Q: What does PBE give for a (001)-oriented slab of CuAl5 (~13 Å slab cut parallel to {111} of the cubic parent structure, with Ga occupying the outermost Al sites) (remark: doubtful)?
A: The D(E) averaged from about 0.2 eV below to about 0.2 eV above E_F is 0.340 states/eV per atom.

Task: estimate the PBEsol result for tetragonal Nd2CuO4 [I4/mmm].
Answer: D(E) averaged from about 0.2 eV below to about 0.2 eV above E_F 1.686 states/eV per atom, electron spin polarization in an energy window around E_F 95.46 % and maximum site-projected spin moment 2.750 μB
Measurements on it find an ordered moment of 1.3 μB (for Nd, 0.4 K, neutron diffraction).

Task: estimate the PBEsol result for tetragonal Zr2AlN3 [I4/mmm].
Answer: D(E) averaged from about 0.2 eV below to about 0.2 eV above E_F 0.199 states/eV per atom

Task: estimate the LDA result for the (100) face of monoclinic CoPd3Ni2 [C2/m] (6.4 Å slab).
Answer: D(E) averaged from about 0.2 eV below to about 0.2 eV above E_F 1.400 states/eV per atom, electron spin polarization in an energy window around E_F -73.61 % and maximum site-projected spin moment 2.014 μB

Q: What does r2SCAN give for the (11-20) face of trigonal Pb3C2Ge [P3m1] (6.0 Å slab)?
A: The D(E) averaged from about 0.2 eV below to about 0.2 eV above E_F is 0.187 states/eV per atom.

Q: What does PBEsol give for a (11-20)-oriented slab of TaSiC2 (~10 Å thick, indexed on the ordered crystal's axes, outermost Ta replaced by Hf)?
A: The D(E) averaged from about 0.2 eV below to about 0.2 eV above E_F is 0.306 states/eV per atom.

Q: What does r2SCAN give for the (010) face of orthorhombic Pt2AgCu3 [Amm2] (5.5 Å slab) (remark: doubtful)?
A: The D(E) averaged from about 0.2 eV below to about 0.2 eV above E_F is 0.525 states/eV per atom.

Q: What does LDA give for the (11-20) face of trigonal PdTeSe [P3m1] (9.8 Å slab)?
A: The D(E) averaged from about 0.2 eV below to about 0.2 eV above E_F is 0.280 states/eV per atom.

Task: estimate the PBEsol result for the (100) face of tetragonal Ir3Rh [I4/mmm] (5.7 Å slab).
Answer: D(E) averaged from about 0.2 eV below to about 0.2 eV above E_F 1.310 states/eV per atom

Q: What does LDA give for the (100) surface of TiRuO4 [P-421m] (4.7 Å film)?
A: The D(E) averaged from about 0.2 eV below to about 0.2 eV above E_F is 1.002 states/eV per atom.

Q: What does optB88-vdW give for the (10-10) face of trigonal Ti3CN2 [P-3m1] (7.9 Å slab)?
A: The D(E) averaged from about 0.2 eV below to about 0.2 eV above E_F is 0.413 states/eV per atom.

Q: What does PBEsol+D3(BJ) give for tetragonal Ca2Au2Pb [P4/mbm] (remark: doubtful)?
A: The D(E) averaged from about 0.2 eV below to about 0.2 eV above E_F is 0.389 states/eV per atom.

Task: estimate the PBE result for orthorhombic V2WGe6 [C222].
Answer: D(E) averaged from about 0.2 eV below to about 0.2 eV above E_F 0.511 states/eV per atom

Task: estimate the r2SCAN result for the (001) surface of Pd [Fm-3m] (11.7 Å film).
Answer: D(E) averaged from about 0.2 eV below to about 0.2 eV above E_F 2.014 states/eV per atom

Q: What does PBEsol give for the (0001) surface of D019 YAl3 [P63/mmc] (4.6 Å film)?
A: The D(E) averaged from about 0.2 eV below to about 0.2 eV above E_F is 0.389 states/eV per atom.

Task: estimate the PBEsol result for a (10-10)-oriented slab of ZrS (~12 Å thick, outermost S replaced by N).
Answer: D(E) averaged from about 0.2 eV below to about 0.2 eV above E_F 0.505 states/eV per atom

Q: What does PBEsol give for a (010)-oriented slab of Li2Ga (~9 Å thick, outermost Li replaced by Cd) (remark: doubtful)?
A: The D(E) averaged from about 0.2 eV below to about 0.2 eV above E_F is 0.459 states/eV per atom.

Task: estimate the PBE result for the (11-20) face of rhombohedral TiNbC2 [R-3m] (9.3 Å slab).
Answer: D(E) averaged from about 0.2 eV below to about 0.2 eV above E_F 0.357 states/eV per atom

Q: What does PBEsol give for a (010)-oriented slab of Ag2InSn (~10 Å thick, indexed on the ordered crystal's axes, outermost In replaced by Al) (remark: doubtful)?
A: The D(E) averaged from about 0.2 eV below to about 0.2 eV above E_F is 0.414 states/eV per atom.

Q: What does rVV10 give for the (100) surface of WMo [Cmmm] (9.5 Å film)?
A: The D(E) averaged from about 0.2 eV below to about 0.2 eV above E_F is 1.045 states/eV per atom.

Task: estimate the LDA (VWN) result for a sheet of FeCl2 [R-3m] (1 layer).
Answer: D(E) averaged from about 0.2 eV below to about 0.2 eV above E_F 0.829 states/eV per atom, electron spin polarization in an energy window around E_F -100 % and maximum site-projected spin moment 3.492 μB

Q: What does PBE give for the (100) face of orthorhombic WTa [Cmmm] (12.8 Å slab)?
A: The D(E) averaged from about 0.2 eV below to about 0.2 eV above E_F is 0.983 states/eV per atom.

Q: What does PBE give for a (0001)-oriented slab of Ni (~8 Å thick, outermost Ni replaced by Fe)?
A: The D(E) averaged from about 0.2 eV below to about 0.2 eV above E_F is 1.089 states/eV per atom, the electron spin polarization in an energy window around E_F is -48.18 % and the maximum site-projected spin moment is 2.365 μB.

Task: estimate the PBE result for the (100) face of tetragonal NiCuAl [I4mm] (5.8 Å slab) (remark: doubtful).
Answer: D(E) averaged from about 0.2 eV below to about 0.2 eV above E_F 0.495 states/eV per atom

Q: What does LDA give for a sheet of MnBiInTe4 [R3m] (2 layers)?
A: The D(E) averaged from about 0.2 eV below to about 0.2 eV above E_F is 0.335 states/eV per atom, the electron spin polarization in an energy window around E_F is 22.34 % and the maximum site-projected spin moment is 4.517 μB.

Q: What does revPBE give for the (111) face of L12 Fe3Pd (4.3 Å slab)?
A: The D(E) averaged from about 0.2 eV below to about 0.2 eV above E_F is 1.328 states/eV per atom, the electron spin polarization in an energy window around E_F is -77.23 % and the maximum site-projected spin moment is 2.892 μB.

Task: estimate the PBEsol result for a (100) film of HfZrSi2 (about 11 Å thick (on the ordered crystal's own axes)).
Answer: D(E) averaged from about 0.2 eV below to about 0.2 eV above E_F 0.538 states/eV per atom

Task: estimate the SCAN result for the (001) face of rock-salt TaC (11.2 Å slab).
Answer: D(E) averaged from about 0.2 eV below to about 0.2 eV above E_F 0.310 states/eV per atom

Q: What does PW91 give for a (110)-oriented slab of CoNiAl2 (~10 Å thick, outermost Al replaced by In)?
A: The D(E) averaged from about 0.2 eV below to about 0.2 eV above E_F is 0.520 states/eV per atom.

Task: estimate the LDA result for a (111) film of Al (about 12 Å thick, with Cu for the outermost Al) (remark: doubtful: the k-mesh, or the interpolation on it, may be too coarse).
Answer: D(E) averaged from about 0.2 eV below to about 0.2 eV above E_F 0.305 states/eV per atom

Task: estimate the r2SCAN result for the (100) face of monoclinic AgAl5 [C2/m] (7.0 Å slab).
Answer: D(E) averaged from about 0.2 eV below to about 0.2 eV above E_F 0.476 states/eV per atom

Q: What does PBEsol give for the (001) surface of RuO2 [P42/mnm] (10.8 Å film)?
A: The D(E) averaged from about 0.2 eV below to about 0.2 eV above E_F is 0.435 states/eV per atom.